Calculated properties

Within r²SCAN, Fe on the Cu site in L1₁-ordered PtCu (on 1 of 16 sublattice sites) is found to have a N(E) within ~0.4 eV of EF of 0.516 states/eV per atom, a spin polarisation near the Fermi level of -12.68 %, a total spin moment ms of the cell of 4.015 Bohr magnetons and a maximum local spin moment of 3.448 Bohr magnetons.

Within HSE, Fe5Si(10-10) [P-3m1] (t_film = 6.8 Å) is found to have a theoretical energy gap of 0.00 eV.

A neutral Ga-on-In antisite in InGa3N4 [I-42m] (32-atom cell) was studied in HSE, where its theoretical maximum bandgap in the neighbourhood of the Fermi energy equals 2.224 eV and its theoretical E_LUMO − E_HOMO equals 2.224 eV. In experiments on In0.25Ga0.75N (alloy, wurtzite, P63mc), the band gap is 2.71 eV (film, spectroscopic ellipsometry).

Zr3GaO [Cmcm] was studied in r²SCAN, where its lattice parameter along the a axis equals 3.482 Å, its lattice constant b equals 11.18 Å, its lattice parameter c equals 8.708 Å, its density ρ equals 7.042 g/cc, its mean distance to the closest neighbouring atom equals 2.387 Å and its minimum nearest-neighbour distance equals 2.261 Å.

Within HSE, Mo substituting for Zr (next to 3 C and 3 N) in Zr2TiCN2 [P3m1] (12.5% Mo) is found to have a N(E) within ~0.4 eV of EF of 0.235 states/eV per atom.

Bi on the Si site (site 2 of 4) in SnSi4 [C2/c] (on 1 of 24 sublattice sites) was studied in HSE (remark: doubtful), where its ΔE_sub equals 1.34 eV.

Nb on the Ga site in chalcopyrite AGS (on 1 of 8 sublattice sites) was studied in HSE (remark: doubtful), where its theoretical maximum bandgap in the neighbourhood of the Fermi energy equals 0.923 eV. When undoped AgGaS2 (I-42d) is measured, the band gap is 2.73 eV (direct).

Within GGA-PBEsol, V substituting for W in WCo5 [P-62m] (1 in 6) (remark: doubtful) is found to have a N(E) within ~0.4 eV of EF of 1.183 states/eV per atom, a spin polarisation near the Fermi level of -16.39 %, a total spin moment ms of the cell of 22.13 Bohr magnetons and a maximum local spin moment of 0.931 Bohr magnetons.